DFT results

compound, space group, case, observed, theory, remark, result
GaAlAsSb, Pmm2, -, -, r²SCAN, -, lowest optical phonon frequency at Γ (imaginary shown as negative) 74.56 cm-1; average lattice thermal conductivity at 300 K 36.39 W m⁻¹ K⁻¹; orientation-averaged phonon thermal conductivity at 300 K for isotopically pure material 37.06 W m⁻¹ K⁻¹
AgIrS2, P-3m1, -, -, HSE, -, calculated E_gap 1.36 eV
FeB-type hafnium monoboride, Pnma, -, -, PET-OMAD-S (machine-learned potential), -, polycrystalline shear modulus in the Voigt-Reuss-Hill approximation 133.3 GPa; VRH Young's modulus 319.5 GPa; Poisson's ratio from the Hill-averaged bulk and shear moduli 0.198; longitudinal sound velocity v_l (polycrystalline) 5.351 km s⁻¹; transverse acoustic velocity v_T in polycrystalline form 3.284 km s⁻¹; Debye temperature from elastic constants 462.4 K
ordered Zn0.5Hg0.5Se, Cm, -, -, r²SCAN, -, average volume per atom 25.9 A^3/atom
Zr2InC, R3m, -, -, r²SCAN, without LO-TO splitting, highest optical phonon frequency at Γ 567 cm-1
ordered W0.5Mo0.5Te2, R3m, -, -, HSEsol, -, calculated E_gap 1.27 eV
SrNbNO2, P4mm, +4.5% shear strain between [100] and [001], "unstrained SrNbNO2 (alloy, I4/mcm): band gap = 1.9 eV (optical absorption edge)", HSE, -, calculated E_gap 3.03 eV
Ag3IrAu2, P4/mmm, -, -, r²SCAN, -, theoretical density 15.05 g/cm^3; nearest-neighbor distance averaged over all atoms 2.795 Å; a-axis length 2.795 Å; unit cell dimension c 12.85 Å; Ag-site bond distance averaged over the first neighbor shell 2.931 Å
Sn5GeSi4C2, Cm, -, -, HSE, -, calculated E_gap 0.00 eV
Ca3GeS4, Pmm2, -, -, GGA-PBEsol, -, bulk modulus 59 GPa
VAl2, P6/mmm, -, -, PBEsol+DMFT, -, largest persistent d-electron local moment in the paramagnet 0.761 Bohr magnetons; largest instantaneous d-shell moment m_inst 2.063 Bohr magnetons; quasi-particle mass in units of the bare band mass 1.675
Mo3Co3Al2, R32, -, -, EAM (force field), -, lowest optical phonon frequency at Γ (imaginary shown as negative) 87.90 cm-1